| Crystal | Symmetry | Case | Theory | Remark | Result | observed |
|---|---|---|---|---|---|---|
| alpha-cristobalite GeO2 | P41212 | Ni substituting for Ge, 1 in 8 | r²SCAN | doubtful | calculated largest energy gap near the Fermi level 1.575 eV | undoped GeO2 (rutile, P42/mnm): band gap 4.68 eV (10 K, optical absorption) |
| Lu2SiO5 | P21/c | Nb substituting for Lu (site 2 of 2), 1 in 8 | r2SCAN+D3(BJ) | - | calculated largest energy gap near the Fermi level 2.934 eV; calculated E_gap (HOMO-LUMO) 1.762 eV | undoped Lu2SiO5 (C2/c): optical gap 6.6 eV (8 K) |
| YScGa₂N₄ | P2/m, No. 10 | - | HSE06 | - | calculated largest energy gap near the Fermi level 2.534 eV; calculated E_gap (HOMO-LUMO) 2.534 eV | - |
| Ni₂VPO₇ | Cm, No. 8 | - | r2SCAN+rVV10 | - | calculated largest energy gap near the Fermi level 1.978 eV; calculated E_gap (HOMO-LUMO) 1.978 eV | - |